marcasite RhN2 (under uniaxial strain of +1.6% in the [010] direction) was studied in r2SCAN+rVV10, where its electronic density of states near the Fermi level (within about 0.2 eV) equals 0.519 states/eV per atom.

Pt7Co6Fe (C2/m, No. 12) ((001) plane strained biaxially by +2%) was studied in PBEsol, where its distance from cobalt to the furthest atom in its first coordination sphere equals 2.683 angstrom and its lattice strain perpendicular to the (001) planes equals -1.737 %.

Zn2HgCdS4 (I-42m, No. 121) was studied in DSH, where its computed band gap equals 2.31 eV.

RuMoSi (P-6m2, No. 187) was studied in OFR2, where its volume per atom equals 13.8 Å3/atom.

Within HSE06, TaCsAs2O8 (C2/m, No. 12) ((010) plane strained biaxially by -0.5%) is found to have a cell length a of 8.923 angstrom, a lattice parameter b of 5.468 angstrom, a c lattice constant of 9.095 angstrom, a density ρ of 4.436 g/cm3, an average nearest-neighbor distance ⟨d_NN⟩ of 1.820 angstrom and a shortest As–neighbor distance in the first coordination shell of 1.631 angstrom.

In the lab, WSSe (R3m) shows an optical gap of 1.84 eV (film, 1 layer, photoluminescence band centre). Within HSE06+D3, WSSe (P3m1, No. 156) (P3m1 atomic arrangement with 33% mixed pairs) is found to have a computed band gap of 1.17 eV.

V2BiInO8 (I-4, No. 82) was studied in M06-SX, where its computed direct band gap equals 4.136 eV.

Within PBEsol+D3(BJ), CdBaAsF (P4/nmm, No. 129) (under uniaxial strain of +1.5% in the [001] direction) is found to have a computed direct band gap of 0.932 eV.